Computed values

## HfTaSe$_{2}$Te$_{2}$, 2D sheet, uniaxial ε = +1% along the shortest lattice translation
DFT (PBEsol) results
lattice constant a: 3.688 Å
lattice constant b: 6.325 Å
mean distance to the nearest neighbour: 2.670 Å
height between the outermost atoms: 3.431 Å
shortest distance from Se to its first shell of neighbours: 2.597 Å
longest distance from Se to its first shell of neighbours: 2.630 Å

## monoclinic ordered W$_{0.25}$Mo$_{0.75}$STe (No. 6), biaxially strained by +1.5% in the (001) plane
DFT-LDA results
density of states within about 0.4 eV of the Fermi level: 0.374 states/eV per atom

## rhombohedral In$_{6}$TeO$_{12}$ (No. 148)
DFT (PBEsol) results
volume: 12.4 Å³ per atom

## tetragonal ordered SrHf$_{0.5}$Zr$_{0.5}$O$_{3}$ (No. 87)
r2SCAN meta-GGA results
formation energy: -3.62 eV per atom

## trigonal ordered Ga$_{0.75}$Al$_{0.25}$P$_{0.75}$Sb$_{0.25}$ (No. 156), biaxially strained by +3% in the (10$\bar{1}$0) plane, cell otherwise fixed
DFT (PBEsol) results
mean distance to the nearest neighbour: 2.445 Å
shortest distance from Sb to its first shell of neighbours: 2.598 Å
longest distance from Sb to its first shell of neighbours: 2.716 Å

## trigonal ordered Mg$_{0.5}$Zn$_{0.5}$O (No. 156), biaxially strained by +3% in the (0001) plane
DFT-LDA results
volume: 11.5 Å³ per atom

## tetragonal NiCuAl$_{2}$ (No. 123), biaxially strained by +1% in the (100) plane, cell otherwise fixed
MACE-MPA-0 (machine-learned potential) results
lowest optical phonon at the zone centre (negative if imaginary): 123.8 cm⁻¹

## TiRuO3 (R-3)
revTPSS results
remark: doubtful: the gap is so narrow that the bands may be inverted
hole mass (harmonic mean over directions): 2.709 m_e

## trigonal Ga$_{2}$NP (No. 156)
r2SCAN+rVV10 results
remark: doubtful: it includes the strain energy of another functional's geometry
formation energy: -0.32 eV per atom

## orthorhombic BaSrSnTiO$_{6}$ (No. 47)
r2SCAN meta-GGA results
density: 6.186 g/cm³
mean distance to the nearest neighbour: 2.155 Å
lattice constant a: 4.037 Å
lattice constant b: 5.684 Å
lattice constant c: 5.703 Å
mean distance from the Sn site to its 6 nearest neighbours: 2.047 Å

## rhombohedral HfTi$_{4}$C$_{2}$N$_{3}$ (No. 160), biaxially strained by -1% in the (0001) plane
GFN1-xTB (tight binding) results
energy relative to the unstrained cell: 2.358 meV/atom
mean in-plane stress, positive in tension: -4.626 GPa

## Pb2SSe (P4mm)
DFT (PBEsol) results
remark: doubtful: it includes the strain energy of another functional's geometry
energy relative to the P4/nmm structure: 3.07 meV/atom

## monoclinic NbMo$_{3}$C$_{2}$N$_{2}$ (No. 6), biaxially strained by -0.8% in the (010) plane
r2SCAN meta-GGA results
lattice constant a: 4.990 Å
lattice constant b: 2.925 Å
lattice constant c: 5.677 Å
density: 8.673 g/cm³
mean distance to the nearest neighbour: 2.176 Å
shortest distance from Nb to its first shell of neighbours: 2.195 Å

## rhombohedral Ag$_{6}$SiMoO$_{8}$ (No. 146), biaxially strained by +0.75% in the (10$\bar{1}$0) plane
DFT (PBE) results
remark: doubtful
hole mass (harmonic mean over directions): 4.059 m_e

## hexagonal Sb$_{2}$TlP$_{3}$ (No. 187)
DFT (PBEsol) results
formation energy: 0.31 eV per atom

## monoclinic AlBN$_{2}$ (No. 8)
PBE+D3(BJ) results
volume: 9.9 Å³ per atom

## marcasite FeS$_{2}$ (No. 58)
DFT (PBE) results
density: 4.902 g/cm³
mean distance to the nearest neighbour: 2.225 Å
lattice constant a: 4.437 Å
lattice constant b: 5.406 Å
lattice constant c: 3.388 Å
mean distance from the S site to its 4 nearest neighbours: 2.246 Å
measured: density 4.87 g/cm³ (marcasite, 298 K), a = 4.445, b = 5.425, c = 3.386 Å (diffraction, on the paper's own axes)

## tetragonal ordered PbHf$_{0.5}$Ti$_{0.5}$O$_{3}$ (No. 123), P = 3 GPa
HSE06 hybrid DFT results
calculated band gap: 2.82 eV

## tetragonal KLuSn$_{2}$O$_{6}$ (No. 123)
DFT (PBEsol) results
formation energy: -2.10 eV per atom

## tetragonal CsRbMnHgF$_{6}$ (No. 119)
HSEsol results
largest spin moment on one atom: 3.047 μB

## rhombohedral Ti$_{4}$Cr$_{2}$AlSn (No. 166)
r2SCAN meta-GGA results
remark: doubtful: it includes the strain energy of another functional's geometry
formation energy: -0.14 eV per atom

## CuAlTi2O6 (R3), -1% uniaxial strain along [1-100]
rigid-ion Morse (force field) results
volume: 9.5 Å³ per atom

## cubic SnP (No. 225), at the lattice parameters of SnAs
DFT (PBEsol) results
mean distance to the nearest neighbour: 2.858 Å
mean distance from the P site to its 6 nearest neighbours: 2.858 Å

## tetragonal ordered Hf$_{0.5}$Zr$_{0.5}$O$_{2}$ (No. 115)
DFT-LDA results
calculated band gap: 4.09 eV

## orthorhombic Nb$_{2}$O$_{5}$ (No. 25), biaxially strained by +1% in the (010) plane, cell otherwise fixed
DFT (PBEsol) results
remark: doubtful
energy relative to the unstrained cell: 3.671 meV/atom

## monoclinic HfV$_{3}$O$_{8}$ (No. 12)
SCAN results
magnetic moment: 0.25 μB per atom

## orthorhombic CuSn$_{8}$Sb (No. 21)
DFT-LDA results
remark: doubtful
density of states within about 0.2 eV of the Fermi level: 0.553 states/eV per atom

## tetragonal Zn$_{3}$SiO$_{5}$ (No. 129)
MACE-MPA-0 (machine-learned potential) results
lowest optical phonon at the zone centre (negative if imaginary): -145.1 cm⁻¹

## Si-II
r2SCAN+D3(BJ) results
density of states within about 0.2 eV of the Fermi level: 0.334 states/eV per atom
mean Fermi velocity: 12.99 10⁵ m/s

## hexagonal Zr$_{6}$FeTe$_{2}$ (No. 189), ε_[1$\bar{1}$00] = +1.5%, uniaxial
DFT (PBEsol) results
remark: doubtful
uniaxial stress, positive in tension: 2.256 GPa

## orthorhombic Ti$_{2}$VC$_{3}$ (No. 71), biaxially strained by +1% in the (100) plane, cell otherwise fixed
DFT (PBEsol) results
mean distance to the nearest neighbour: 2.116 Å
shortest distance from Ti to its first shell of neighbours: 2.130 Å
longest distance from Ti to its first shell of neighbours: 2.149 Å

## orthorhombic ordered Ta$_{0.5}$Nb$_{0.5}$P (No. 44), ε_[100] = -0.5%, uniaxial
DFT (PBEsol) results
remark: doubtful: the k-mesh, or the interpolation on it, may be too coarse
lowest optical phonon at the zone centre (negative if imaginary): 162.2 cm⁻¹